HfC (hafnium carbide) in Fm-3m, in the unit cell of TaC | PBE (remark: without LO-TO splitting) | top zone-centre optical mode 529 cm^-1
L10 NiFe in P4/mmm | PET-OMat-S (machine-learned potential) | C44 121.6 GPa | Poisson's ratio νH in the Hill approximation 0.287 | polycrystalline P-wave velocity 5.793 km s⁻¹ | vt (polycrystal) 3.165 km s⁻¹ | Debye temperature from elastic wave velocities 469.8 K; vs experiment: NiFe (alloy, Fm-3m): Debye temperature = 419 K (from elastic constants, from low-temperature single-crystal elastic constants)
ordered Hf0.25Zr0.75O2 in P-4m2 | SevenNet-0 (machine-learned potential) | volume per atom 12 A^3/atom
Ta4WC5 (tantalum tungsten carbide) in R-3m | PBE | density of states N(E) averaged over approximately EF ± 0.2 eV 0.348 states/eV per atom
Al5PAs2Sb2 in R3m, in the unit cell of Ga5PAs2Sb2 | r2SCAN | mean nearest-neighbour distance 2.478 angstrom | average of the 4 shortest interatomic distances from the Al site 2.522 angstrom
Ge2CO2 in I-4m2, (001) biaxial strain, ε = +1% | PBE+D3(BJ) | lowest zone-center optical phonon frequency (negative if imaginary) 164.5 cm^-1 | ε∞ (isotropic average) 5.181
NiCu intermetallic in Pm-3m | LAK (remark: doubtful: it includes the strain energy of another functional's geometry) | formation energy per atom 0.2 eV atom⁻¹
Cr2Se3 (chromium selenide) in R-3, +1.5% [0001] uniaxial strain | HSE06 | magnetic moment 0.0 μB per atom
YSc3Al2N6 in Cm | PET-MAD-S 1.6 (machine-learned potential) | bulk modulus K 158 GPa
InGaO3 (indium gallium oxide) in R3c, (0001) biaxial strain, ε = -1.5% | PBEsol | cell length a 5.188 angstrom | c lattice constant 14.00 angstrom | D_calc 7.099 g cm⁻³ | mean nearest-neighbour distance 1.966 angstrom | shortest O nearest-neighbour distance 1.933 angstrom | longest O bond length in the first coordination shell 2.241 angstrom
TiTa in Pmmn | PBE (remark: doubtful: it includes the strain energy of another functional's geometry) | formation energy per atom 0.1 eV atom⁻¹
MgZrO3 (magnesium zirconium oxide) in Pnma | PBE (remark: doubtful: it includes the strain energy of another functional's geometry) | formation energy per atom -3.1 eV atom⁻¹
Ti4Co5Pt intermetallic in P4/mmm | SevenNet-l3i5 (machine-learned potential) (remark: without LO-TO splitting) | top zone-centre optical mode 242 cm^-1
corundum-type In2O3 in R-3c, +2% biaxial strain in (0001), no Poisson relaxation | PBE | strain energy 11.58 meV atom⁻¹ | mean biaxial stress (tension positive) 7.057 GPa
zinc-blende HgSe, (001) biaxial strain, ε = +4.5% | MACE-MPA-0 (machine-learned potential) | volume per atom 31 A^3/atom; vs experiment: unstrained HgSe (F-43m): volume = 28.07 Å³/atom (diffraction)
Ge-III, +0.75% [110] uniaxial strain | MACE-MPA-0 (machine-learned potential) | strain energy 0.327 meV atom⁻¹ | axial stress under uniaxial loading (tensile positive) 0.648 GPa
Ag2Sb (silver antimonide) in R-3m | PET-OMAD-S (machine-learned potential) | volume per atom 20 A^3/atom
CaSc2Si2O8 in P-3c1, (0001) biaxial strain, ε = -1.6% | PBE | strain energy 2.953 meV atom⁻¹ | mean biaxial stress (tension positive) -1.914 GPa
InFeO3 (indium iron oxide) in Pm-3m | r2SCAN | volume per atom 11 A^3/atom; vs experiment: InFeO3 (P63/mmc): volume = 11.67 Å³/atom (296 K, diffraction)
In2Te5 (indium telluride) in I4/m | LDA | volume per atom 33 A^3/atom; vs experiment: In2Te5 (C2/c): volume = 35.19 Å³/atom (diffraction)
Pb2ZrSnO6 (lead zirconium tin oxide) in R3m, under an applied pressure of 2.5 GPa | HSE06@PBE | calculated bandgap energy 4.1 eV
CaCNSb in R3m | PBEsol | D_calc 3.442 g cm⁻³ | mean nearest-neighbour distance 1.746 angstrom | cell length a 4.231 angstrom | c lattice constant 17.53 angstrom | mean radius of the first coordination shell around the antimony site 1.977 angstrom
SrAl2Se4 (strontium aluminum selenide) in Cccm | HSE06@PBE | calculated bandgap energy 4.0 eV
w-BN in P63mc, +2% biaxial strain in the (10-10) plane | PBE | volume per atom 6 A^3/atom; vs experiment: unstrained BN (F-43m): volume = 5.91 Å³/atom (diffraction)
La4AgMnO8 (lanthanum silver manganese oxide) in Cmmm | r2SCAN | magnetic moment 0.0 μB per atom
Sn7ZnO8 (tin zinc oxide) in Pmm2, (001) biaxial strain, ε = -0.5% | LDA | calculated minimum direct energy gap 1.338 eV
InAlO3 (indium aluminum oxide) in Imma | PBEsol | formation energy per atom -2.3 eV atom⁻¹
alpha-quartz SiO2 in P3_221, (0001) biaxial strain, ε = +1.6% | non-SCC DFTB (tight binding) | volume per atom 13 A^3/atom; vs experiment: unstrained SiO2 (P3221): volume = 12.54 Å³/atom (diffraction)
Sc2InP3 (scandium indium phosphide) in P-6m2, in the unit cell of Sc2GaP3 | r2SCAN | mean nearest-neighbour distance 2.626 angstrom | average of the 6 shortest interatomic distances from the In site 2.697 angstrom
GeC5Si2 in Cm, +2% [100] uniaxial strain | PBE | volume per atom 10 A^3/atom
GeSi5 in Imm2, +3% uniaxial deformation along [001], cell otherwise fixed | GLLB-SC | calculated bandgap energy 0.8 eV
antifluorite Li2Se in Fm-3m | r2SCAN | lowest zone-center optical phonon frequency (negative if imaginary) 280.4 cm^-1